Task: estimate the r2SCAN+rVV10 result for tetragonal Li₂PbZnO₄ (110) [#82].
Answer: specific surface energy 1.40 J m⁻²

Task: estimate the r2SCAN result for tetragonal MgRuSi [#129].
Answer: total magnetic moment per atom 0.00 Bohr magnetons per atom

Task: estimate the r2SCAN result for α-Hf (0001).
Answer: specific surface energy 1.95 J m⁻²

Task: estimate the VASP (PBEsol with hybrid band edges) result for GaSb–GaAs alloy (20% GaAs) doped with Be to 10^15.3 cm⁻³ and grown at 550 °C at anion share 0.42 (remark: in holes, at the solubility limit).
Answer: log10 of the doping limit per cubic centimeter 19.54

Task: estimate the HSE (33% exact exchange) defect energies with mass action result for CuGaS₂:Be ([Be] = 10^20.08 cm⁻³, growth temperature 950 °C, anion share 1, Cu share 1).
Answer: log₁₀ of the free-hole density n_h in cm⁻³ 19.82, base-10 logarithm of the compensating charge per cubic centimeter 19.47 and chemical potential excess over saturation -0.0809 eV

Q: What does our DFT code (r2SCAN, Freysoldt) give for 3-fold coordinated V_O in polar-phase HfO₂ for Δμ(O) = −2 eV?
A: The energy depth of the first captured electron is 2.23 eV, the first-electron relaxation energy is 1.04 eV, the defect correlation energy U is 0.528 eV and the binding energy (BE) is 0.000 eV.

Q: What does r2SCAN give for triclinic AgCdInS₃ [#1]?
A: The total magnetic moment per atom is 0.00 Bohr magnetons per atom.

Task: estimate the PBE result for NaLi2LaH6 [Fm-3m].
Answer: D_calc 3.09 g/cm3, ΔE vs. competing phases 21 meV atom⁻¹ and cohesive energy per atom 2.63 eV atom⁻¹

Task: estimate the VASP (PBE) result for the WC electrode on the HfO₂/SiO₂ bilayer (2.3 nm/0.5 nm) with 3 N at the O plane and 1 Al at the cap plane.
Answer: gate-source threshold voltage 0.118 V, log₁₀ of the gate current density J_g -4.12 A/cm² and effective work function φ_eff 4.32 eV

Q: What does PBE give for orthorhombic BaSi₂ (130) [#65]?
A: The specific surface energy is 0.33 J m⁻².

Task: estimate the r2SCAN result for hexagonal ThRh₂ [#194].
Answer: volume 18.9 Å³ per atom
Experimentally, ThRh2 (P63/mmc) has a volume of 18.09 Å³/atom (diffraction).

Q: What does r2SCAN give for hexagonal TiMo₂CN₂ [#194]?
A: The highest magnetic moment on any atom is 0.58 μB, the volume magnetization μ_0M is 0.00 T, the magnitude of the spin polarization at the Fermi level is 0.0 % and the energetic preference for ferromagnetism over the lowest-lying alternative ordering is -5 meV per magnetic atom.

Task: estimate the r2SCAN result for 2.2% tensile-strained H/Ge₁Si₃/CH3 (7.5E12 electrons/cm²).
Answer: ΔE_g (Stark) 99 meV

Task: estimate the PBEsol result for GaAs on Ga3InAs3Sb at −1.5% strain, anion first, with Al–P pairs.
Answer: magnitude of ε_barrier 2.30 %

Task: estimate the r2SCAN result for orthorhombic YPd₂Cu₂Ag [#44].
Answer: volume 16.2 Å³ per atom

Q: What does r2SCAN give for orthorhombic Ba₂CdF₆ [#71]?
A: The ΔH_f is -3.57 eV atom⁻¹.

Task: estimate the r2SCAN result for orthorhombic LiMgPd (010) [#65].
Answer: specific surface energy 0.73 J m⁻²

Task: estimate the r2SCAN+rVV10 result for monoclinic TlSbO₂ [#13].
Answer: total magnetic moment per atom 0.00 Bohr magnetons per atom

Task: estimate the r2SCAN result for cubic Ba₂BiSbO₆ [#225].
Answer: ΔH_f -2.23 eV atom⁻¹

Q: What does r2SCAN give for SiC: 4H-SiC with 3 H added and 1 Si removed, in charge state +1, structure ea6094?
A: The relative energy (starting structure = 0) is -10.20 eV.

Q: What does VASP (PBEsol) give for Nb-doped MoS₂ (10^20 cm⁻³) grown at 900 °C with an anion share of 0.75?
A: The log₁₀ of the free-hole density n_h in cm⁻³ is 20.00, the decimal logarithm of the solubility in atoms per cubic centimetre is 20.81 and the chemical potential excess over saturation is -0.484 eV.

Task: estimate the r2SCAN+rVV10 result for ZnSbO2Cl [Cmcm].
Answer: ΔH_f -1.43 eV atom⁻¹

Task: estimate the r2SCAN result for orthorhombic LaNiGa [#62].
Answer: ΔH_f -0.57 eV atom⁻¹

Task: estimate the r2SCAN result for monoclinic Pt₂Br₃Cl [#4].
Answer: D_calc 6.58 g/cm3, ΔE vs. competing phases 20 meV atom⁻¹ and cohesive energy per atom 3.14 eV atom⁻¹

Task: estimate the HSE06 result for rhombohedral Sc₂CCl₂ [#166].
Answer: computed band gap 1.67 eV

Q: What does our DFT code (PBEsol) give for Si: the Si(001) surface with 2 B, 1 P and 2 H added, and 2 Si removed, structure 4d4708?
A: The relative energy (starting structure = 0) is -3.71 eV.

Task: estimate the PBEsol result for hexagonal TbPtP [#187].
Answer: D_calc 11.45 g/cm3 and density of states at the Fermi energy 0.40 per eV per atom

Q: What does r2SCAN give for tetragonal TiV₂Ru₅Ge₂ [#127]?
A: The ΔH_f is -0.12 eV atom⁻¹.

Task: estimate the an optimally tuned hybrid (PBE-based) result for trigonal BiCl₃ [#147].
Answer: tuned short-range exact-exchange admixture 35.2 % and Wannier spread Ω of the orbital used for tuning 1.57 Å²

Q: What does VASP (PBEsol with hybrid band edges) give for GaAs doped to 10^18.5 cm⁻³ with zinc, grown at 520 °C in 10^−1 bar of hydrogen with the anion chemical potential a fraction 0.6 of the way from the anion-poor to the anion-rich limit, and subsequently annealed at 400 °C?
A: The log₁₀ of the free-hole density n_h in cm⁻³ is 18.50, the base-10 logarithm of the compensating charge per cubic centimeter is 13.76 and the chemical potential excess over saturation is -0.289 eV.

Task: estimate the r2SCAN+rVV10 result for rhombohedral TlPd₂Te₃ [#166].
Answer: D_calc 8.04 g/cm3, ΔE vs. competing phases 26 meV atom⁻¹, cohesive energy per atom 3.50 eV atom⁻¹ and density of states at the Fermi energy 0.02 per eV per atom

Q: What does DD-RSH-CAM with spin-orbit coupling give for defect chalcopyrite ZnGa₂S₄?
A: The offset of the lowest direct gap above the band gap calculated with DD-RSH-CAM is 0.00 eV.